Calculated properties

Compound; Symmetry; System; Theory; Remark; Result; expt.
Zr4CP4; I4/mmm; -; PBEsol; doubtful: the cell is unstable against strain in DFT; "elastic constant C11 110.8 GPa; elastic constant C12 139.7 GPa; elastic constant C13 69.31 GPa; elastic constant C33 91.97 GPa; elastic constant C44 -4.74 GPa"; -
ZrV4N5; I4/mmm; -; LDA; -; density of states within about 0.2 eV of the Fermi level 0.653 states/eV per atom; -
CGeSi₂; No. 115; +2% biaxial strain in the (001) plane, other dimensions held; PBE; -; "mean distance to the nearest neighbour 2.111 Å; shortest distance from C to its first shell of neighbours 2.033 Å; longest distance from C to its first shell of neighbours 2.033 Å"; -
BiF₁₂K₂Sb; No. 65; +1.5% uniaxial strain along [100]; PBE+D3(BJ); -; volume 18.0 Å³ per atom; -
Ga₂In₂Se₃Te; -; 2D sheet; HSE06@PBE; -; calculated smallest direct gap 1.836 eV; -
BaSrZr2O6; Pmm2; -; r2SCAN; -; electron effective mass 0.53 electron masses; -
GaIn; No. 221; -; r2SCAN; -; formation energy 0.12 eV per atom; -
Au₂Cd₃Ni₃; No. 47; +3.38% shear strain between [100] and [001]; SevenNet-l3i5 (machine-learned potential); -; "energy relative to the unstrained cell 2.263 meV/atom; shear stress 1.324 GPa"; -
AsGaInSb; No. 25; +0.75% biaxial strain in the (010) plane; PBEsol; -; "energy relative to the unstrained cell 0.976 meV/atom; mean in-plane stress, positive in tension 0.781 GPa"; -
Hf₄S₇Se; No. 156; -1.5% biaxial strain in the (0001) plane; MACE-MPA-0+D3(BJ) (machine-learned potential); -; volume 21.4 Å³ per atom; -
PtNi3Al4; R3; -; PBE; -; "lattice constant a 6.651 Å; lattice constant c 8.188 Å; density 7.609 g/cm³; mean distance to the nearest neighbour 2.448 Å"; -
AlF₅Ni; No. 12; +1.6% biaxial strain in the (001) plane, other dimensions held; PBEsol+U; -; "largest spin moment on one atom 1.815 μB; energy relative to the unstrained cell 5.217 meV/atom; mean in-plane stress, positive in tension 4.356 GPa"; -
monoclinic WO3; P21/c; -; r2SCAN; -; volume 13.5 Å³ per atom; volume 13.22 Å³/atom (diffraction)
CoIrSi₂; No. 31; -; MACE-MPA-0 (machine-learned potential); doubtful: it relaxed to a cell whose proportions differ from the given one's by over 8%; lowest optical phonon at the zone centre (negative if imaginary) 92.93 cm⁻¹; -
AsB₂Sb; No. 160; -; PBEsol; -; volume 15.8 Å³ per atom; -
wurtzite ZnTe; P63mc; +3% biaxial strain in the (0001) plane, other dimensions held; LDA; doubtful: it includes the strain energy of another functional's geometry; energy relative to the unstrained cell 36.35 meV/atom; -